DFT results

Q: What does PBEsol give for BiAlTe3 (bismuth aluminum telluride) (P2_1/m, monoclinic) (remark: doubtful: the gap is so narrow that the bands may be crossed or inverted)?
A: The theoretical band gap is 0.13 eV.

Q: What does HSE06 give for IrNi4 intermetallic (I4/m, tetragonal)?
A: The theoretical band gap is 0.00 eV.

Task: estimate the LAK result for Ba2IrO4 (I4/mmm) (-0.5% biaxial strain in the (110) plane).
Answer: theoretical band gap 0.00 eV
Experimentally, Ba2IrO4 (I4/mmm) has a band gap of 0.11 eV (film, 295 K, optical absorption edge).

Q: What does PBEsol give for Rb2AgRhF6 (rubidium silver rhodium fluoride) (Fm-3m, cubic)?
A: The theoretical band gap is 1.28 eV.